Calculated properties

formula & space group & system & functional & remark & result & expt. \\
\hline
rutile magnesium fluoride & #136 & under uniaxial strain of +1% in the [001] direction & PBEsol+D3 & - & directionally averaged hole effective mass (harmonic mean) 2.946 m_0; energy relative to the unstrained structure 0.573 meV per atom; σ (uniaxial, tension positive) 1.655 GPa & - \\
rock-salt rubidium iodide & #225 & - & r2SCAN+D3(BJ) & - & calculated band-gap energy 4.56 eV & band gap = 6.15 eV (NaCl structure) \\
In2SeS & R3m & - & PET-OMAD-S+D3(BJ) (machine-learned potential) & - & lowest q = 0 optical phonon frequency ν_opt (minus sign if imaginary) 54.89 cm^-1; average lattice thermal conductivity at 300 K 6.690 W/(m K); lattice thermal conductivity κ_⊥ (normal to c) at 300 K 8.963 W/(m K); κ_L along the c axis at 300 K 2.142 W/(m K); orientation-averaged phonon thermal conductivity at 300 K for isotopically pure material 6.793 W/(m K) & - \\
rock-salt titanium nitride & #225 & - & PW91 & - & volume per atom 9.6 Å³ per atom & volume = 9.49 Å³/atom (diffraction) \\
hexagonal KAs4O6I & #191 & - & PET-OMAD-S (machine-learned potential) & - & volume per atom 18.8 Å³ per atom & volume = 18.45 Å³/atom (diffraction) \\
B2 SiOs & - & - & rev-vdW-DF2 & - & ν (Hill average) 0.305; polycrystalline longitudinal sound velocity 5.728 km s⁻¹; polycrystalline shear wave velocity 3.035 km s⁻¹; Debye temperature Θ_D from the average sound velocity 430.5 K & - \\
wurtzite AlAs & P63mc & - & GGA-PBEsol & - & bulk elastic modulus 72 GPa & AlAs (zincblende, F-43m): bulk modulus = 74 GPa \\
rock-salt NaCl & Fm-3m & +1.5% biaxial strain in the (001) plane, other dimensions held & GGA-PBEsol & - & calculated minimum direct band gap 4.931 eV & unstrained NaCl (Fm-3m): band gap = 8.8 eV (single crystal, approximate, from Wannier-Mott exciton series limit) \\
tetragonal ordered Ge0.75Si0.25 & #115 & under uniaxial strain of +3% in the [001] direction & MS2 & - & volume per atom 22.4 Å³ per atom & - \\
fluorite-type cobalt disilicide & #225 & at 5 GPa & MACE-MPA-0 (machine-learned potential) & - & volume per atom 12.7 Å³ per atom & CoSi2 (Fm-3m) at ambient pressure: volume = 12.87 Å³/atom (diffraction) \\
cubic NiHfGe & #216 & - & vdW-DF-cx & without LO-TO splitting & highest phonon wavenumber at q = 0 (without LO–TO splitting) 240 cm^-1 & - \\
wurtzite boron phosphide & - & +2.4% (11-20) biaxial strain, out-of-plane dimension fixed & MACE-MPA-0+D3(BJ) (machine-learned potential) & - & energy relative to the unstrained structure 15.08 meV per atom; mean in-plane stress σ_∥ (positive = tensile) 8.436 GPa & - \\
hexagonal magnesium diboride & - & - & GGA-PBEsol & - & electronic density of states near the Fermi level (within about 0.2 eV) 0.233 states/eV per atom; average v_F 8.416 10⁵ m/s; ħω_p (directional average) 7.112 eV; intraband plasma frequency ω_p (E ∥ ab) 7.242 eV; Drude plasma energy ħω_p along the c axis 6.844 eV; direction-averaged resistivity scaling figure of merit (ρ_0λ) 8.989 10⁻¹⁶ Ω m² & plasma energy = 6.3 eV (in the basal plane, 295 K, ellipsometry and reflectivity), plasma energy = 6.3 eV (roughly, along c, from the spectral weight below 1.7 eV, at room temperature, by ellipsometry and reflectivity, on a single crystal) \\
rhombohedral PbGeSeTe & #160 & - & HSE & - & calculated minimum direct band gap 0.797 eV & - \\
cubic perovskite barium stannate & - & at 20 GPa & GGA-PBE & - & G_H 120.2 GPa; E_Hill 306.9 GPa; C11 413.3 GPa; C12 136.2 GPa; C44 109.4 GPa & BaSnO3 (Pm-3m) at ambient pressure: shear modulus = 99.9 GPa (polycrystal, 95% dense, ultrasonic pulse-echo), Young's modulus = 244 GPa (ceramic, 298 K, 95% dense) \\
O3-RhNaO2 & - & +1% equibiaxial strain in (11-20) & PET-OMat-S (machine-learned potential) & - & energy relative to the unstrained structure 1.530 meV per atom; mean in-plane stress σ_∥ (positive = tensile) 2.169 GPa & - \\
wurtzite cadmium sulfide & #186 & +0.5% equibiaxial strain in (0001) & PBE+D3(BJ) & - & volume per atom 25.0 Å³ per atom & unstrained CdS (P63mc): volume = 25.12 Å³/atom (diffraction) \\
cubic antiperovskite potassium auride oxide & - & - & PBE0@PBE & - & calculated minimum direct band gap 2.662 eV & - \\
TlCl & Fm-3m & on the lattice of CsCl & GGA-PBEsol & - & bulk elastic modulus 4 GPa & unstrained TlCl (Pm-3m): bulk modulus = 24 GPa (adiabatic) \\
rock-salt rubidium fluoride & #225 & - & GGA-PBE & doubtful & directionally averaged hole effective mass (harmonic mean) 3.260 m_0 & - \\
cristobalite-type boron arsenate & - & - & mBJ & - & average electron effective mass 1.00 m_0 & - \\
AlB2-type tantalum diboride & #191 & - & PET-OMAD-S (machine-learned potential) & without LO-TO splitting & highest phonon wavenumber at q = 0 (without LO–TO splitting) 777 cm^-1 & - \\
trigonal Ag2PbS2 & #164 & - & GGA-PBEsol & - & ρ 7.596 g/cm^3; mean nearest-neighbour (NN) spacing 2.674 angstrom; a-axis length 4.202 angstrom; c-axis length 6.963 angstrom; average Pb-site bond length (6 nearest neighbors) 2.953 angstrom & - \\
tetragonal Cu2Ca & #139 & - & PET-MAD-S 1.6 (machine-learned potential) & - & formation enthalpy 0.03 eV atom⁻¹ & - \\